Computed values

| formula | symmetry | system | functional | remark | highest-frequency Γ mode without LO–TO splitting [cm⁻¹] | lab value |
|---|---|---|---|---|---|---|
| cubic InLaF6 | Fm-3m, cubic | -1% biaxial strain in the (001) plane | DFT-r2SCAN | without LO-TO splitting | 611 | - |
| Zr4NiCu | Cmmm | - | EAM (force field) | without LO-TO splitting | 235 | - |
| AlN | P63/mmc | - | DFT-r2SCAN | without LO-TO splitting | 806 | AlN (F-43m): highest zone-centre phonon 646 cm⁻¹ (film, infrared spectroscopic ellipsometry) |
| tetragonal ordered AlP0.4As0.6 | I-4m2, tetragonal | at 6 GPa | DFT-PBEsol | without LO-TO splitting | 470 | - |